{"formula": "triclinic copper tungstate", "xc": "r²SCAN", "remark": "not the ground state", "largest spin moment on one atom [μB]": 0.705, "observed": "ordered moment 0.67 μB (for Cu)"}
{"formula": "lithium manganese(III) oxide", "sg": "Fddd", "case": "lead dopant on a lithium site (Pb_Li), substitution level 1/8", "xc": "HSE06", "remark": "doubtful: two programs disagree under PBEsol", "largest spin moment on one atom [μB]": 4.415}
{"formula": "ULiBO5", "sg": "P2_1/c", "case": "neutral vacancy on the oxygen sublattice (V_O) (site 2 of 5), periodic cell with 32 atoms", "xc": "PBEsol", "remark": "doubtful", "largest spin moment on one atom [μB]": 1.004}
{"formula": "triuranium octaoxide(100) slab", "sg": "Cmmm", "case": "film 3.5 angstroms in thickness", "xc": "HSE06", "largest spin moment on one atom [μB]": 0.849}